{"compound": "InCdCsBr2Cl4", "space_group": "C2", "method": "PET-OMat-S (machine-learned potential)", "lowest Γ-point phonon frequency excluding acoustic modes (imaginary reported as negative) [cm^-1]": 26.39}
{"compound": "Al4SeS3Cl4", "space_group": "P1", "method": "rVV10", "remark": "doubtful", "electron effective mass [m₀]": 0.49}
{"compound": "HgMgO2", "space_group": "R-3m", "method": "PET-OMAD-S (machine-learned potential)", "elastic tensor component C11 [GPa]": 137.7, "elastic tensor component C12 [GPa]": 46.56, "elastic tensor component C13 [GPa]": 56.11, "elastic tensor component C33 [GPa]": 402.6, "elastic tensor component C44 [GPa]": -8.63}
{"compound": "CaScZnGa", "space_group": "F-43m", "method": "GGA-PBEsol", "bulk elastic modulus [GPa]": 59}
{"compound": "SnPdTi", "space_group": "P63/mmc", "method": "optB88-vdW", "DOS within ~0.2 eV of EF [states/eV per atom]": 0.913}
{"compound": "W2MoS5Se", "space_group": "Cm", "method": "SCAN+rVV10", "formation enthalpy [eV/atom]": -0.88}
{"compound": "L12 PtMn3", "system": "uniaxial strain ∥ [110]: +1.2%", "method": "DFT-LDA", "net spin moment [μ_B/atom]": 2.59}
{"compound": "Sn2ZrHfAs2", "space_group": "P4mm", "method": "LAK", "formation enthalpy [eV/atom]": -0.37}
{"compound": "KRbMg2Ag2Te4", "space_group": "C222", "method": "HSE", "calculated energy band gap [eV]": 2.24}
{"compound": "ZrBi2CaO6", "space_group": "R3", "system": "under 3 GPa", "method": "HSE", "calculated Eg^dir [eV]": 4.379}
{"compound": "LuK3BrCl5", "space_group": "P1", "method": "r²SCAN", "cell volume per atom [A^3/atom]": 32.5}
{"compound": "Au2Ba", "space_group": "P6/mmm", "experiment": "a = 4.804, c = 4.119 Å (diffraction)", "method": "r²SCAN", "unit-cell parameter a [Å]": 4.836, "unit-cell edge length c [Å]": 4.208, "theoretical density [g/cm3]": 10.35, "mean nearest-neighbour (NN) spacing [Å]": 3.027}